Simulation summary

hybrid DFT (HSE06) predicts that La₂ScAlO₆ [P6̄m2] has a computed band gap of 2.88 eV. DFT-PBEsol predicts that Sc₆Pd₃LiAg₂ [Immm] has an enthalpy of formation of -0.54 eV/atom. DFT-PBEsol gives TaIrRhAl [I4̄m2] a density of states within about 0.2 eV of the Fermi energy of 0.371 states/eV per atom, a Fermi velocity averaged over the Fermi surface of 3.657 10⁵ m/s, a shear modulus (VRH average) of 91.74 GPa, an aggregate Young's modulus Y (VRH) of 246.0 GPa, a C11 of 327.4 GPa and a C12 of 230.4 GPa. OFR2 predicts that NiAl [P2₁3] has a cell volume per atom of 11.9 A^3/atom. In the lab, NiAl (Pm-3m) shows a volume of 11.96 Å³/atom (diffraction). DFT (r2SCAN) gives Zn₂HfO₄ [Fd3̄m] a cell volume per atom of 11.6 A^3/atom. vdW-DF-cx predicts that LiZrIrPb [F4̄3m] has an enthalpy of formation of -0.48 eV/atom. LAK gives MoTaV₂Ge₂ [P4mm] a density of states within about 0.2 eV of the Fermi energy of 0.669 states/eV per atom. DFT-PBEsol predicts that Cu₃In₂AlO₆ [C2/m] (remark: without LO-TO splitting) has a highest Γ-point phonon frequency of 690 cm-1. MACE-MPA-0 (machine-learned potential) gives ZrTiOSe [P6̄m2] a shear modulus (VRH average) of 62.62 GPa, an aggregate Young's modulus Y (VRH) of 165.9 GPa, a C11 of 208.4 GPa, a C12 of 114.5 GPa, a C13 of 132.0 GPa and a C33 of 264.4 GPa. hybrid DFT (HSE06) predicts that CuHf2As3 [P-4m2] (on the lattice of CuHf2Sb3) has a computed band gap of 0.00 eV. MGGAC gives MgSiP₂O₈ [C2/m] a hole effective mass m_h* harmonically averaged over directions of 1.766 m₀. DFT-PBEsol predicts that Ti₃RePt₂ [P4/mmm] has a cell volume per atom of 15.1 A^3/atom. DFT (LDA) gives Sn₅SiAs₆ [Cm] (remark: doubtful: it includes the strain energy of another functional's geometry) an enthalpy of formation of -0.02 eV/atom. hybrid DFT (HSE06) predicts that Mn2Fe2HfZrSi4 [C222] (+3.6% shear strain between [010] and [001]) has a density of states within about 0.2 eV of the Fermi energy of 0.282 states/eV per atom, a spin polarization near the Fermi level of -16.58 %, a max. atomic spin moment m_s of 3.587 Bohr magnetons, a ΔE vs. the undeformed cell of 5.500 meV per atom and a shearing stress (τ) of 3.264 GPa. HISS gives In₄SbN₃ [Pm3̄m] a computed band gap of 0.00 eV. DFT (LDA) predicts that Cd₂SCl₂ [P3̄m1] has a cell volume per atom of 21.4 A^3/atom.